Simulation summary

BLYP run on Cs2HgSe2 in Pbam, #55 finished: lattice parameter a = 8.798 angstrom, b-axis length = 10.881 angstrom, lattice constant c = 5.030 angstrom [experiment: a = 8.185, b = 10.33, c = 4.711 Å (100 K, diffraction, on the paper's own axes)]
PBE+D3 run on orthorhombic LaGaO3 finished: lattice parameter a = 5.536 angstrom, b-axis length = 7.820 angstrom, lattice constant c = 5.531 angstrom [experiment: a = 3.875 Å (perovskite, on the paper's own axes)]
PBE+D3 run on kagome-staircase Ni3V2O8 (remark: D3 may have made this false; in its own antiferromagnetic order) finished: magnetic moment per atom = 0.00 μB/atom
HSE06+D3 run on Cd4P2I3 in Pbca finished: computed E_g (direct) = 2.48 eV
r²SCAN0 run on antifluorite Na2S in Fm-3m, #225 finished: computed bandgap = 4.54 eV
r²SCAN0 run on Hf2SnC MAX phase in P63/mmc, #194 finished: V/N = 17.2 Å3/atom
BEEF-vdW run on spinel Co3S4 (remark: in its own antiferromagnetic order) finished: magnetic moment per atom = 0.00 μB/atom
HSE06 run on alpha-Sn in Fd-3m, #227 finished: V/N = 35.2 Å3/atom [experiment: volume = 34.19 Å³/atom (diffraction)]
vdW-DF-cx run on CuF in F-43m finished: E_f = -0.74 eV atom⁻¹
RPBE run on Bi2Ge3O9 in P63/m, #176 finished: B_0 = 21 GPa
r²SCAN+U, with HSE06's ε∞ run on wolframite-type MnMoO4 finished: static dielectric constant κ = 16.8 [experiment: MnMoO4 (C2/m): static permittivity = 9.32 (polycrystal, 97% dense, microwave dielectric measurement)]
PBE run on C15 TaV2 in Fd-3m finished: B_0 = 198 GPa [experiment: bulk modulus = 200 GPa (C15, at low temperatures)]